First-principles data

In4Ga2TeSe5 (Cm) by r2SCAN+D3(BJ) => volume per atom 28.8 Å3/atom
rock-salt SrS by GGA-PBEsol => volume per atom 26.6 Å3/atom; vs experiment: volume 27.14 Å³/atom (diffraction)
GeBiSbTe4 (R3m, No. 160) by LDA => volume per atom 30.4 Å3/atom
RhCoNiAl3 (Immm) by GGA-PBEsol => volume per atom 12.2 Å3/atom
Pb2HfTiO6 (P4mm, No. 99) by MACE-MPA-0+D3(BJ) (machine-learned potential) => volume per atom 13.5 Å3/atom
K4HfCS6 (Imm2, No. 44) by SevenNet-l3i5 (machine-learned potential) => volume per atom 29.4 Å3/atom
Na3SI (Pm-3m, No. 221) by WC => volume per atom 29.5 Å3/atom
HfZr3S8 (P-3m1, No. 164) by PET-OMat-S+D3(BJ) (machine-learned potential) => volume per atom 21.7 Å3/atom
GaAlO3 (R3, No. 146) by SevenNet-0 (machine-learned potential) => volume per atom 9.8 Å3/atom
Al3InSb2Bi2 (Fmm2) by PBE+D3(BJ) => volume per atom 26.8 Å3/atom
ZrTiN (Pmn2_1, No. 31) by PET-MAD-S 1.6 (machine-learned potential) => volume per atom 14.2 Å3/atom
defect stannite ZnIn2Se4 by GGA-PBE => volume per atom 28.3 Å3/atom; vs experiment: ZnIn2Se4 (I-4): volume 26.60 Å³/atom (diffraction)